First-principles data

NiCu in Pm-3m
functional: EAM (force field)
mean atomic volume: 12.1 Å3/atom

TiPtSi2 in Pmmm
functional: BLYP
electronic density of states near the Fermi level (within about 0.2 eV): 0.556 states/eV per atom
mean Fermi velocity ⟨vF⟩: 4.562 10⁵ m/s

ZnNbF6 in Fm-3m
functional: PBEsol
E_form: -2.67 eV/atom

Sn4C2TeSe in P-6m2, at 9 GPa
functional: LDA
remark: doubtful
electronic density of states near the Fermi level (within about 0.2 eV): 0.371 states/eV per atom

NbIr2Al5 in I4/mmm, on the lattice of NbNi2Al5
functional: PBEsol
B0: 227 GPa

SbO2IF8 in P2_1/c, at 2 GPa
functional: rVV10
calculated bandgap energy: 1.94 eV

Rb3CsAg2Bi2 in Pm
functional: r2SCAN
elastic-constant Debye temperature TD: 104.7 K

C4H10O in P1
functional: HSE06+D3(BJ)
remark: doubtful: the cell isn't fully relaxed
calculated bandgap energy: 7.52 eV

HfScIr2 in P4_2/mmc, +3.6% uniaxial strain along [100]
functional: r2SCAN
strain energy: -6.568 meV atom⁻¹
uniaxial stress σ (positive in tension): 1.623 GPa

Ag, +1.5% biaxial strain in the (111) plane
functional: MACE-MPA-0 (machine-learned potential)
mean atomic volume: 18.3 Å3/atom
observed: unstrained Ag (Fm-3m): volume 16.87 Å³/atom (diffraction)

LiVPtZn in F-43m
functional: RPA@r2SCAN
E_form: -0.41 eV/atom

HgSe in I-43m
functional: r2SCAN
a-axis length: 8.462 angstrom
density ρ: 6.128 g/cm3
mean NN distance: 2.547 angstrom
observed: HgSe (sphalerite, F-43m): density 8.25 g/cm³